Computed values

We ran B3PW91 on the Ga(In) defect (site 7 of 7) in In₇P₂As₄Sb (Cm) (1 of 21 replaced) (remark: doubtful: the k-mesh, or the interpolation on it, may be too coarse) and found that its calculated width of the largest electronic gap close to EF is 0.566 eV and its calculated energy gap between occupied and unoccupied states is 0.566 eV.

We ran DFT-r2SCAN on Mg₃ZnO₄ (P4̄3m) and found that its calculated width of the largest electronic gap close to EF is 3.370 eV and its calculated energy gap between occupied and unoccupied states is 3.370 eV.

When Bi substituting for As in ScAsS3 (Pnma) (1 in 8) is calculated with mBEEF, the calculated width of the largest electronic gap close to EF is 1.002 eV and the calculated energy gap between occupied and unoccupied states is 1.002 eV.

We ran DFT-HSE06 on SrCa₅Te₆ (C2/m) and found that its calculated width of the largest electronic gap close to EF is 2.352 eV and its calculated energy gap between occupied and unoccupied states is 2.352 eV.

We ran DFT-HSE06 on Hg₂Zn₄S₅Se (P3m1) and found that its calculated width of the largest electronic gap close to EF is 1.672 eV and its calculated energy gap between occupied and unoccupied states is 1.672 eV.

We ran r2SCANh on γ-GaSe and found that its calculated width of the largest electronic gap close to EF is 1.978 eV and its calculated energy gap between occupied and unoccupied states is 1.978 eV. Experimentally, it has a band gap of 2.1 eV (Photoluminescence).

When Bi₃Sb₉Se₁₀Cl₂Te₆ (P1) (small pair separation) is calculated with OFR2, the calculated width of the largest electronic gap close to EF is 0.449 eV and the calculated energy gap between occupied and unoccupied states is 0.000 eV.

We ran AM05 on Mg₃CdSn₂O₈ (Imm2) and found that its calculated width of the largest electronic gap close to EF is 2.174 eV and its calculated energy gap between occupied and unoccupied states is 2.174 eV.

When RhF3 (Fd-3m) is calculated with DFT-HSE06, the calculated width of the largest electronic gap close to EF is 3.180 eV and the calculated energy gap between occupied and unoccupied states is 3.180 eV.

When CdZn₃S₂Te₂ (Cm) is calculated with PBE0, the calculated width of the largest electronic gap close to EF is 1.590 eV and the calculated energy gap between occupied and unoccupied states is 1.590 eV.

When Hf substituting for Sc in Cs2ScCl5 (P4/mmm) (1 in 4) is calculated with DFT-HSE06, the calculated width of the largest electronic gap close to EF is 4.458 eV, the calculated energy gap between occupied and unoccupied states is 0.589 eV, the net μ_spin per cell is 1 μB and the maximum local spin moment is 0.549 μB.

We ran r2SCAN+D3(BJ) on Ga2TeSe (P-1) and found that its calculated width of the largest electronic gap close to EF is 0.948 eV and its calculated energy gap between occupied and unoccupied states is 0.948 eV. In experiments on GaTe0.5Se0.5 (alloy, monoclinic, C2/m), the band gap is 1.8 eV (nanostructure, photoluminescence).

We ran DSH on the neutral v(N) defect (next to 1 S and 1 V) in VS₂N₃Cl₂ (P1̄) (32-atom supercell) and found that its calculated width of the largest electronic gap close to EF is 2.257 eV, its calculated energy gap between occupied and unoccupied states is 2.257 eV, its net μ_spin per cell is 1 μB and its maximum local spin moment is 1.445 μB.

When Mo substituting for Bi in BaLaNiBiO6 (Cm) (1 in 4) is calculated with HISS (remark: doubtful: the moment doesn't fit the electron count, so bands are partly filled on this k-mesh), the calculated width of the largest electronic gap close to EF is 1.042 eV, the calculated energy gap between occupied and unoccupied states is 0.000 eV, the net μ_spin per cell is 7.246 μB and the maximum local spin moment is 1.743 μB.

When the Ni(Cr) defect (site 1 of 3) in TlCr₅Se₈ (P1̄) (1 of 10 replaced) is calculated with HISS, the calculated width of the largest electronic gap close to EF is 0.470 eV, the calculated energy gap between occupied and unoccupied states is 0.206 eV, the net μ_spin per cell is 28 μB and the maximum local spin moment is 3.225 μB.

We ran DFT (LDA) on trirutile MgBi₂O₆ and found that its calculated width of the largest electronic gap close to EF is 1.951 eV. Experiment gives it an optical gap of 1.8 eV (at an unstated temperature, on a degenerate n-type polycrystal).

We ran DFT-r2SCAN on Sn substituting for B in KBH4 (P42/nmc) (1 in 8) and found that its calculated width of the largest electronic gap close to EF is 2.945 eV and its calculated energy gap between occupied and unoccupied states is 0.636 eV.

We ran DFT-r2SCAN on F substituting for O (site 2 of 4) in BaPbZr2O6 (Cm) (1 in 24) and found that its calculated width of the largest electronic gap close to EF is 4.068 eV and its calculated energy gap between occupied and unoccupied states is 0.000 eV.

We ran DFT-HSE06 on Al₈PAs₅Sb₂ (Cm) and found that its calculated width of the largest electronic gap close to EF is 1.530 eV and its calculated energy gap between occupied and unoccupied states is 1.530 eV.

When the Sc(Sr) defect in SrWO₄ (C2/c) (1 of 4 replaced) is calculated with HISS, the calculated width of the largest electronic gap close to EF is 3.598 eV, the calculated energy gap between occupied and unoccupied states is 1.910 eV and the net μ_spin per cell is 1 μB.

When Ta₂O₅ (Cmmm) is calculated with DFT-PBEsol, the calculated width of the largest electronic gap close to EF is 2.152 eV and the calculated energy gap between occupied and unoccupied states is 2.152 eV. Experimentally, Ta2O5 (Amm2) has a band gap of 4.0 eV (powder, diffuse reflectance).

When Zn₃Mo₂O₉ (P2₁/m) is calculated with DD-RSH-CAM, the calculated width of the largest electronic gap close to EF is 6.507 eV and the calculated energy gap between occupied and unoccupied states is 6.507 eV.

When Cs₄KCuO₂Se (P4/mmm) is calculated with DD-r2SCANH, the calculated width of the largest electronic gap close to EF is 3.370 eV and the calculated energy gap between occupied and unoccupied states is 3.370 eV.

When the Al(Ga) defect (site 1 of 3) in InGa₂As₃ (Pmm2) (1 of 8 replaced) is calculated with PBE0, the calculated width of the largest electronic gap close to EF is 1.604 eV and the calculated energy gap between occupied and unoccupied states is 1.604 eV.